As measured, AuGa2 (Fm-3m) has a volume of 18.57 Å³/atom (diffraction). When cubic Au-Ga compound AuGa2 (Fm-3m) is calculated with PBEsol, the volume is 18.9 Å³/atom. We ran PET-OMat-S (machine-learned potential) on IrSn2 (Fm-3m) and found that its lowest optical phonon at the zone centre (negative if imaginary) is 134.6 cm⁻¹. When rhombohedral silver tantalum phosphide (AgTaP2) (R-3m) (at 5 GPa) is calculated with PBEsol, the change in volume is -4.251 %. When cubic tin silicide (SnSi7) (P-43m) is calculated with GFN1-xTB (tight binding), the bulk modulus is 85 GPa. In the lab, GaCuTe2 (I-42d) shows a longitudinal speed of sound of 3.98 km/s (roughly, by ultrasonic pulses), a transverse speed of sound of 2.115 km/s (polycrystal, ultrasonic pulse-echo) and a Debye temperature of 183 K (chalcopyrite). When chalcopyrite GaCuTe2 is calculated with PBEsol, the elastic constant C33 is 79.10 GPa, the elastic constant C44 is 35.77 GPa, the Poisson's ratio (Hill average) is 0.294, the longitudinal speed of sound in a polycrystal is 3.909 km/s, the transverse speed of sound in a polycrystal is 2.110 km/s and the elastic Debye temperature is 234.4 K. When Cs2GeCl6 (Fm-3m) (-2.25% biaxial strain in the (001) plane) is calculated with PBE0@PBE, the calculated smallest direct gap is 4.134 eV. When WO3 (P21/c) is measured, the volume is 13.22 Å³/atom (diffraction). When WO3 (P1) is calculated with PBE, the volume is 16.3 Å³/atom. When L10 IrV (+0.75% biaxial strain in the (001) plane) is calculated with PBEsol, the lowest optical phonon at the zone centre (negative if imaginary) is 173.6 cm⁻¹.